Simulation summary

Co2TiP2 (11-20) (space group #164) (3.6 Å thick) was studied in LDA, where its density of states within about 0.2 eV of the Fermi level equals 1.327 states/eV per atom and its spin polarisation near the Fermi level equals -41.09 %.

A 2D form of ordered In0.375Ga0.625Se0.5S0.5 (space group #6) (thickness 1 layer) was studied in HSE06+D3(BJ), where its calculated smallest direct gap equals 2.706 eV and its hole mass (harmonic mean over directions) equals 2.859 m_e.

Within r2SCAN, ZrHfN (space group #10) is found to have a density of 9.851 g/cm³, a mean distance to the nearest neighbour of 2.257 Å, a mean distance from Hf to its 3 nearest neighbours of 2.246 Å and a mean distance from Zr to its 3 nearest neighbours of 2.292 Å.

Within r2SCAN+SOC, a neutral Sc vacancy in ScGe3 (space group Cmcm) (32-atom cell, Ge-rich) (remark: doubtful: it includes the strain energy of another functional's geometry) is found to have a formation energy of 2.1 eV.

Within HSE06, Cu(Cr) in SnCrO2 (space group #194) (site fraction 1/8) (remark: doubtful: the run may have ended in a false, metastable or unconverged electronic or spin state) is found to have a net spin moment of the cell of 20.03 μB.

Pt5Co (010) (space group #65) (17.4 Å thick) was studied in N12, where its density of states within about 0.2 eV of the Fermi level equals 1.419 states/eV per atom, its spin polarisation near the Fermi level equals -27.49 % and its largest spin moment on one atom equals 1.940 μB.

A 2D form of ordered Sb2S0.5Te2.5 (space group #12) (2 monolayers) was studied in PET-MAD-S 1.6+D3(BJ) (machine-learned potential), where its cleavage energy equals 0.3 J/m2.

Within mBEEF, Bi2AgPt (10-10) (space group #164) (7.7 Å thick) (remark: doubtful: it includes the strain energy of another functional's geometry) is found to have a surface energy of 0.5 J/m2.

Within PET-OMat-S (machine-learned potential), SnMg4Sb (101) (space group #123) (15.7 Å thick) is found to have a surface energy of 0.4 J/m2.

A neutral Cd-on-Zn antisite (next to 4 S) in Cd2Zn2S3Se (space group P3m1) (32-atom cell) was studied in HSE06@PBE, where its calculated widest gap near the Fermi level equals 2.164 eV and its calculated gap between filled and empty levels equals 2.164 eV.

ordered MnGa0.25Al0.75 (space group #47) was studied in PBEsol, where its density of states within about 0.4 eV of the Fermi level equals 0.574 states/eV per atom, its spin polarisation near the Fermi level equals -38.70 % and its largest spin moment on one atom equals 2.385 μB.

Within r2SCAN, Ba(Sr) in CrScSr3O6 (space group #167) (16.7% Ba substitution) (remark: not the ground state) is found to have a net spin moment of the cell of 6 μB and a largest spin moment on one atom of 2.486 μB.

Within HSE06, the (100) surface of BaCaCuO3 (space group C2/m) (12.4 Å film) (remark: doubtful) is found to have a work function of 1.9 eV.

The (010) surface of Sr2AlGeP (space group P21/m) (16.9 Å film) was studied in HSE06, where its surface energy equals 0.9 J/m2.

Within HSE06, Hg3ZnTe4 (space group Pc) is found to have a calculated band gap of 0.4 eV.

Within HSE06, ordered BaCaZn0.25Cd0.75 (space group #8) is found to have a calculated band gap of 0.0 eV.

In experiments on Co (Fm-3m), the volume is 11.17 Å³/atom (diffraction). Within MEAM (force field), Co (space group Fm-3m) is found to have a volume of 11 Å³/atom.

Neutral Rh(i) in RhY6Te2 (space group #157) (27-atom supercell) was studied in HSE06, where its density of states within about 0.4 eV of the Fermi level equals 0.715 states/eV per atom.

NbZrO4 (space group #12) was studied in HSE06, where its calculated band gap equals 1.1 eV.

Within PET-OMat-S (machine-learned potential), Ga(Au) in Au12Ge (space group #204) (site fraction 1/24) is found to have a substitution energy of -0.5 eV.

A 2D form of P2S3 (space group #31) (2 monolayers) was studied in r2SCAN, where its ionization energy equals 6.3 eV.

Within r2SCAN, Li(Mo) (site 1 of 2) in δ-MoN (space group #186) (site fraction 1/16) (remark: doubtful: a reported test of magnetic order or of stability may not show what is said of it) is found to have a substitution energy of -0.7 eV.

Within r2SCAN, Ga(Sn) (site 2 of 2) in TaSnO3 (space group #5) (site fraction 1/6) (remark: doubtful: the moment doesn't fit the electron count, so bands are partly filled on this k-mesh) is found to have a net spin moment of the cell of 0.778 μB and a largest spin moment on one atom of 0.034 μB.

The (001) surface of VGe (space group P213) (4.8 Å film) was studied in WC, where its density of states within about 0.2 eV of the Fermi level equals 0.758 states/eV per atom.

When Ni2Mo3O8 (P63mc) is measured, the ordered moment is 1.47 μB (hexagonal, polar honeycomb M2Mo3O8 type, single crystal, for Ni, 2 K, single-crystal neutron diffraction). Within LDA, Ni2Mo3O8 (space group P63mc) is found to have a largest spin moment on one atom of 1.492 μB.

Within r2SCAN, neutral H(i) in Ni4HfMg3 (space group #123) (32-atom supercell) is found to have a density of states within about 0.4 eV of the Fermi level of 0.552 states/eV per atom.

A neutral In interstitial in Sr3Ag2In9 (space group C2/m) (28-atom cell) was studied in r2SCAN, where its density of states within about 0.4 eV of the Fermi level equals 0.315 states/eV per atom.

Li2MgGeTe4 (space group I-4) was studied in HSE06, where its lattice constant a equals 6.441 Å and its lattice constant c equals 12.08 Å.

MnNi2Zn (space group P4/mmm) was studied in r2SCAN+rVV10, where its density of states within about 0.4 eV of the Fermi level equals 0.317 states/eV per atom, its spin polarisation near the Fermi level equals -5.72 % and its largest spin moment on one atom equals 3.771 μB.

Pt2Hf3Mg (010) (space group #26) (8.0 Å thick) was studied in PBEsol, where its density of states within about 0.2 eV of the Fermi level equals 0.961 states/eV per atom.

RbCl2F (space group #8) was studied in LDA (remark: doubtful), where its hole mass (harmonic mean over directions) equals 4.248 m_e.

ZnAu4Ge (010) (space group #70) (8.9 Å thick) was studied in HSE06, where its density of states within about 0.2 eV of the Fermi level equals 0.321 states/eV per atom.